* Mg3Hf2TaN6 (#12): PET-MAD-S 1.6 (machine-learned potential) average volume per atom 10.9 Å3/atom
* Sr7CaNi2S12 (#155): DFT (r2SCAN) m_h* (harmonic average over directions) 0.750 m0, excess enthalpy over a mechanical mixture of R-3c Ca4NiS6 and R-3c Sr4NiS6 -11.31 meV/atom
* MgCrO4 (#12), neutral O_{i} defect, supercell size: 24 atoms: SCAN computed maximum gap around the Fermi energy 1.739 eV, computed gap between the highest occupied and lowest unoccupied levels 1.739 eV
* V8Co (#139), neutral Va_{V} defect (next to 1 Co and 13 V), in the cobalt-rich limit, using a cell of 27 atoms: SevenNet-0 (machine-learned potential) E_form 2.02 eV
* Ti4InSbN2 (#187), neutral v_{In} defect, supercell size: 32 atoms: r2SCAN+D3(BJ) DOS near E_F (about ±0.4 eV) 0.599 states/eV per atom
* NaTi2Cl6 (#162), neutral O_{i} defect, supercell size: 27 atoms: evGW@r2SCAN computed maximum gap around the Fermi energy 2.477 eV, computed gap between the highest occupied and lowest unoccupied levels 2.404 eV
* InGaNAs (#25), neutral v_{As} defect, relative to the pure elements, supercell of 32 atoms: PET-OMAD-S (machine-learned potential) E_form -0.37 eV
* Ta2MoCrN4 (P-6m2), (11-20) surface, 4.2 Å film: DFT (PBEsol) DOS near E_F (about ±0.2 eV) 0.649 states/eV per atom
* CsKSiH6 (F-43m): DFT (PBEsol) computed maximum gap around the Fermi energy 2.037 eV, computed gap between the highest occupied and lowest unoccupied levels 2.037 eV
* GaAl2N2As (P3m1), neutral As vacancy (site 1 of 2), 48-atom cell: hybrid DFT (HSE06) DOS near E_F (about ±0.4 eV) 0.111 states/eV per atom
* Rh6Zn5B (#71), (001) surface, thickness t = 18.4 Å: AM05 DOS near E_F (about ±0.2 eV) 0.669 states/eV per atom
* Co3Pt3Ni2 (#71), (100) surface, thickness t = 5.4 Å: hybrid DFT (HSE06) computed band gap 0.00 eV
* WNiAl2 (#225), Cu_{Ni} defect, 1 out of 8: DFT (r2SCAN) substitutional energy 0.60 eV
* Ti3Co2Au3 (#189): PET-OMat-S (machine-learned potential) formation energy from the elements -0.44 eV per atom
* KTaN2 (I-42d), O substituting for N, 1 in 16: hybrid DFT (HSE06) computed maximum gap around the Fermi energy 3.515 eV, computed gap between the highest occupied and lowest unoccupied levels 0.000 eV [experimental value: undoped KTaN2 (Pbca): band gap 2.5 eV (powder, diffuse reflectance)]
* SrMg6La5, (001)-cut slab, ~8 Å thick ({110} of the parent cubic lattice), outermost La replaced by Lu: optB88-vdW work function 2.91 eV
* Pd5CuGa6 (Cmmm): HISS computed band gap 0.00 eV
* TaRhNi4 (#216), neutral Ta_{Ni} defect, supercell size: 24 atoms: DFT (LDA) DOS near E_F (about ±0.4 eV) 0.947 states/eV per atom
* K3OBr (#127), (100) surface, thickness t = 10.9 Å: hybrid DFT (HSE06) ionization energy 2.29 eV
* Pt4Ag5 (#139), Zn_{Pt} defect, 1 out of 12: DFT (r2SCAN) DOS near E_F (about ±0.4 eV) 0.479 states/eV per atom
* RhSn (#164), Cu_{Rh} defect, 1 out of 18: DFT (r2SCAN) a 3.932 angstrom, length of lattice vector c 5.685 angstrom, average distance from the dopant site to its 8 nearest neighbors 2.707 angstrom, per-atom volume change ΔV/V_0 -0.108 %
* MgCd4SeTe4 (#8): DFT (PBEsol) polycrystalline shear wave velocity 1.593 km/s, Debye temperature (elastic) 166.8 K
* Cu6InSn (#187), (11-20) surface, thickness t = 5.4 Å: HISS computed band gap 0.00 eV
* CuGa5Te8 (C2), neutral Ga vacancy (site 1 of 4), 42-atom cell: DFT (r2SCAN) mean outward relaxation of the nearest neighbours around the defect -0.128 angstrom, largest displacement of a host atom 0.153 angstrom
* SrLaAgSTe2 (#63), (010) surface, thickness t = 21.6 Å: hybrid DFT (HSE06) computed direct gap E_g,dir 1.789 eV
* SiSb4Te7 (P-3m1), Bi substituting for Si, 1 in 4: DFT (LDA) (remark: doubtful: it includes the strain energy of another functional's geometry) substitutional energy -0.27 eV
* TiCoGe (#157), Bi_{Co} defect, 1 out of 9: DFT (r2SCAN) (remark: doubtful: the cells may be in different spin or electronic states, so their differences needn't come from the stated change) DOS near E_F (about ±0.4 eV) 0.559 states/eV per atom, spin polarization ratio near the Fermi energy 9.40 %, net spin magnetization integrated over the cell 5.345 Bohr magnetons, maximum spin magnetic moment on a single atom 1.137 Bohr magnetons
* Pd3Ge4 (R-3m), (11-20) surface, 9.8 Å film: DFT (LDA) DOS near E_F (about ±0.2 eV) 0.368 states/eV per atom
* Cs2ZnF5 (#123), neutral v_{F} defect (6-fold site), supercell size: 32 atoms: DFT (PBEsol) DOS near E_F (about ±0.4 eV) 0.504 states/eV per atom
* MgRuAs (#129), Co_{Ru} defect, 1 out of 8: TM DOS near E_F (about ±0.4 eV) 0.510 states/eV per atom
* CaScSb (#129), neutral Sb_{i} defect, supercell size: 24 atoms: hybrid DFT (HSE06) DOS near E_F (about ±0.4 eV) 0.556 states/eV per atom
* HfFe6Zn6 (C2/m): hybrid DFT (HSE06) DOS near E_F (about ±0.4 eV) 0.392 states/eV per atom, spin polarization ratio near the Fermi energy -15.12 %, maximum spin magnetic moment on a single atom 3.058 Bohr magnetons